Computed values

We ran PET-OMAD-S (machine-learned potential) on β-silicon nitride in No. 176 (biaxial ε_∥ = -0.75%, (101̄0) plane) and found that its atomic volume is 10.4 Å³/atom. Experiment gives unstrained Si3N4 (P63/m) a volume of 10.42 Å³/atom (diffraction).